First-principles data

compound, space group, functional, remark, formation energy from the elements [eV per atom], measured
ScTi2Ru3, P-3m1, DFT (PBEsol), -, -0.68, -
GaAs, P6_3/mmc, PET-OMat-S (machine-learned potential), -, 0.00, GaAs (F-43m): formation enthalpy = -17 kcal/mol (298 K)
RuLaSrBaO6, R3, MACE-MPA-0 (machine-learned potential), -, -2.51, -
InScYN3, I4mm, DFT (PBE), -, -1.06, -
C49 TiSi2, Cmcm, DFT (PBE), -, -0.56, TiSi2 (Fddd): formation enthalpy = -160 kJ/mol (mass spectrometry)
La3Ac, Pm-3m, DFT (PBEsol), -, 0.01, -
Ba2SrHf2TiO9, Cmmm, rSCAN, doubtful: it includes the strain energy of another functional's geometry, -3.65, -
Ni2LaSiGe, I4mm, DFT-LDA, doubtful: it includes the strain energy of another functional's geometry, -0.78, -